Calculated properties

We ran r2SCAN on UPtSi in C2/m, no. 12 and found that its K$_{0}$ is 127 GPa.
When AuInSe2 in Ibam is calculated with HSE06, the computed direct band gap is 2.10 eV and the computed band-gap energy (incl. SOC) is 2.00 eV.
We ran r2SCAN on Ho$_{2}$Rh$_{3}$Ga$_{5}$ in Ibam, no. 72 (remark: 4f moments left out) and found that its magnetization M is 0.0 μB per atom.
When Mg$_{2}$NbN$_{3}$ in P2$_{1}$/c, no. 14 is calculated with r2SCAN, the V/N is 10 Å³ per atom.
We ran r2SCAN on Pb3Mo15Se19 in P21/m and found that its K$_{0}$ is 40 GPa.
We ran a search for hops corrected in HSE06 (with a learned potential, which alone relaxed some or all structures) on sodalite-type Ca$_{4}$Al$_{6}$O$_{13}$ and found that its E$_{m}$ (Cu_i, lowest-barrier path, HSE06) is 1.535 eV.
When Ag$_{16}$Mg$_{7}$SbO$_{32}$ in I$\bar{4}$, no. 82 is calculated with r2SCAN, the computed band gap E$_{g}$ is 0.0 eV.
We ran G₀W₀@r2SCAN on BaZn$_{2}$Si$_{2}$O$_{7}$ in Cmcm, no. 63 and found that its one-shot GW band gap is 6.43 eV.
We ran HSE06 on chalcopyrite CuInS$_{2}$ in I$\bar{4}$2d, no. 122 and found that its magnetization M is 0.0 μB per atom.
When CuBeGaSe$_{3}$ in Cm, no. 8 is calculated with HSE06, the V/N is 20 Å³ per atom.
When Tl$_{4}$V$_{2}$O$_{7}$ in P$\bar{3}$m1, no. 164 is calculated with HSE06, the V/N is 19 Å³ per atom. Experiment gives Tl4V2O7 (P-3m1) a volume of 18.17 Å³/atom (293 K, diffraction).
When InO in I4/mmm, no. 139 (start: r²SCAN) is calculated with GW (G₀W₀@r2SCAN), the computed band gap E$_{g}$ is 1.9 eV.